Within HISS+SOC, tetragonal WCo3Si5 (space group I-4m2) (biaxially strained by +1.6% in the (001) plane) is found to have a density of states within about 0.2 eV of the Fermi level of 0.206 states/eV per atom. Within PBEsol, tetragonal FeCo5Al4 (space group P4/mmm) is found to have a density of states within about 0.2 eV of the Fermi level of 0.444 states/eV per atom, a spin polarisation near the Fermi level of 16.43 %, a shear modulus (Hill average) of 110.5 GPa, a Young's modulus (Hill average) of 279.3 GPa, an elastic constant C11 of 301.9 GPa and an elastic constant C12 of 136.2 GPa. tetragonal Ta5Mn4Co (space group P4/mmm) (pressure: 16 GPa) was studied in PBEsol, where its density of states within about 0.2 eV of the Fermi level equals 0.445 states/eV per atom, its spin polarisation near the Fermi level equals 13.71 % and its largest spin moment on one atom equals 0.985 μB. NbMo2Se4Te2 (space group P-6m2) (-0.8% uniaxial strain along [11-20]) was studied in r2SCAN+D3(BJ), where its density of states within about 0.2 eV of the Fermi level equals 0.242 states/eV per atom, its spin polarisation near the Fermi level equals -1.73 %, its largest spin moment on one atom equals 0.367 μB, its energy relative to the unstrained cell equals 0.473 meV/atom and its uniaxial stress, positive in tension equals -0.767 GPa. Within TM, rhombohedral Ag3Ru4 (space group R-3m) (biaxially strained by +1% in the (0001) plane) is found to have a density of states within about 0.2 eV of the Fermi level of 0.992 states/eV per atom. Within PBEsol, orthorhombic MoCr2C (space group Cmcm) is found to have a density of states within about 0.2 eV of the Fermi level of 0.722 states/eV per atom. Within optPBE-vdW, cubic Ru2NiAl (space group Fm-3m) (biaxially strained by -1% in the (001) plane) is found to have a density of states within about 0.2 eV of the Fermi level of 1.186 states/eV per atom, a mean Fermi velocity of 2.641 10⁵ m/s, an energy relative to the unstrained cell of 1.669 meV/atom and a mean in-plane stress, positive in tension of -1.927 GPa. monoclinic PbSn2HgS4 (space group P2/m) was studied in r²SCAN, where its density of states within about 0.2 eV of the Fermi level equals 0.164 states/eV per atom. Sr2ZrNi3Sb4 (space group P-4m2) was studied in LDA, where its density of states within about 0.2 eV of the Fermi level equals 0.464 states/eV per atom. Within r²SCAN, hexagonal SrIr3Ga2 (space group P6/mmm) (sheared by +3.38% between the [1-100] and [11-20] axes) (remark: doubtful) is found to have a density of states within about 0.2 eV of the Fermi level of 0.476 states/eV per atom. Within HSE06, trigonal IrAgCu2Al4 (space group P3m1) is found to have a density of states within about 0.2 eV of the Fermi level of 0.181 states/eV per atom. tetragonal Ti5W4Al (space group P4/mmm) was studied in rVV10, where its density of states within about 0.2 eV of the Fermi level equals 1.236 states/eV per atom. rhombohedral Al5N2As3 (space group R3m) was studied in r²SCAN, where its density of states within about 0.2 eV of the Fermi level equals 0.042 states/eV per atom. Within mBEEF, Zr4Ti2BSb2 (space group Amm2) (+2% biaxial strain in the (100) plane) is found to have a density of states within about 0.2 eV of the Fermi level of 0.410 states/eV per atom. Within PBEsol+SOC, hexagonal Ti5Ta (space group P-62m) (uniaxial strain ∥ [0001]: -2.4%) is found to have a density of states within about 0.2 eV of the Fermi level of 1.496 states/eV per atom, an energy relative to the unstrained cell of 4.807 meV/atom and a uniaxial stress, positive in tension of -3.708 GPa. Sn2CdBi2 (space group I4/mmm) was studied in PBEsol, where its density of states within about 0.2 eV of the Fermi level equals 0.522 states/eV per atom. orthorhombic Mn5Fe (space group Cmmm) was studied in EV93, where its density of states within about 0.2 eV of the Fermi level equals 0.890 states/eV per atom, its spin polarisation near the Fermi level equals -55.85 % and its largest spin moment on one atom equals 3.578 μB. Within r2SCAN+D3(BJ), rhombohedral TaNbTe4 (space group R3m) is found to have a density of states within about 0.2 eV of the Fermi level of 0.702 states/eV per atom, a shear modulus (Hill average) of 27.48 GPa, a Young's modulus (Hill average) of 66.43 GPa, an elastic constant C11 of 117.3 GPa, an elastic constant C12 of 29.21 GPa and an elastic constant C13 of 14.28 GPa. Within GW (G0W0@PBEsol), hexagonal aluminum diboride (space group P6/mmm) (ε = +2% along [1-100], all other strain components zero) is found to have a density of states within about 0.2 eV of the Fermi level of 0.117 states/eV per atom. Within SCAN, rhombohedral W2Co3Ni3 (space group R32) (biaxially strained by +2.25% in the (0001) plane) is found to have a density of states within about 0.2 eV of the Fermi level of 0.687 states/eV per atom. Within LDA, rhombohedral NbSnPtSe6 (space group R3) (pressure: 1 GPa) is found to have a density of states within about 0.2 eV of the Fermi level of 0.411 states/eV per atom. Within r²SCAN, orthorhombic TaPt2Pd (space group Pmmn) (biaxially strained by +1.6% in the (001) plane) is found to have a density of states within about 0.2 eV of the Fermi level of 0.428 states/eV per atom, an energy relative to the unstrained cell of 10.69 meV/atom and a mean in-plane stress, positive in tension of 6.608 GPa. Within HSE06, Heusler ScPd2Pb is found to have a density of states within about 0.2 eV of the Fermi level of 0.354 states/eV per atom and a mean Fermi velocity of 7.310 10⁵ m/s. orthorhombic V2MnGa (space group Ama2) was studied in AM05, where its density of states within about 0.2 eV of the Fermi level equals 0.769 states/eV per atom. Within r2SCAN+D3(BJ), Ge3S2Te4 (space group P3m1) (on the lattice of Hf3S2Te4) is found to have a density of states within about 0.2 eV of the Fermi level of 0.532 states/eV per atom. monoclinic NaGaBi (space group C2/m) (sheared by +1.2% between the [100] and [010] axes) was studied in HSE06, where its density of states within about 0.2 eV of the Fermi level equals 0.042 states/eV per atom. Within N12, trigonal CdZn2BiSb (space group P-3m1) is found to have a density of states within about 0.2 eV of the Fermi level of 0.341 states/eV per atom. rhombohedral Ni2CoTaO6 (space group R3) was studied in PBEsol+SOC, where its density of states within about 0.2 eV of the Fermi level equals 0.710 states/eV per atom, its largest spin moment on one atom equals 2.673 μB and its largest orbital moment on one atom, in size equals 0.151 μB. Within HSE06, tetragonal LaMnGe (space group P4/nmm) (uniaxial strain ∥ [001]: +2%) is found to have a density of states within about 0.2 eV of the Fermi level of 0.400 states/eV per atom, a spin polarisation near the Fermi level of -58.80 % and a largest spin moment on one atom of 3.982 μB. As measured, unstrained LaMnGe (P4/nmm) has an ordered moment of 2.41 μB (for Mn, 280 K, neutron powder diffraction). Within r2SCAN+rVV10, monoclinic Sb3S4 (space group C2/m) is found to have a density of states within about 0.2 eV of the Fermi level of 0.153 states/eV per atom. orthorhombic CaGd3Se4 (space group Cmmm) was studied in WC (remark: not the ground state), where its density of states within about 0.2 eV of the Fermi level equals 1.137 states/eV per atom, its spin polarisation near the Fermi level equals -67.69 % and its largest spin moment on one atom equals 6.817 μB. Ta6AlGaP (space group P-6) was studied in rev-vdW-DF2, where its density of states within about 0.2 eV of the Fermi level equals 0.535 states/eV per atom.